First-principles data

- AlCsS₂ (space group C2/c, monoclinic): HSE06 θ_D from elastic constants 170.0 K
- Ge4Se3Te (space group Pm), +0.8% uniaxial strain along [010]: r2SCAN+rVV10 cell length a 4.548 Å, lattice parameter b 3.920 Å, unit cell dimension c 11.15 Å, mass density 5.471 g/cm^3, mean nearest-neighbor separation 2.572 Å, shortest Se–X distance (X in the first shell) 2.534 Å
- Ca₃SiO (space group Imma, orthorhombic): HSE06 computed lowest direct bandgap 0.629 eV [experiment: band gap 0.87 eV (powder, diffuse reflectance)]
- In₃NiMn₂ (space group P4/mmm, tetragonal): SOGGA density of states within about 0.2 eV of the Fermi energy 0.651 states/eV per atom, spin polarisation of the electronic states near the Fermi level -12.52 %, largest local spin magnetic moment μ_spin 3.009 μ_B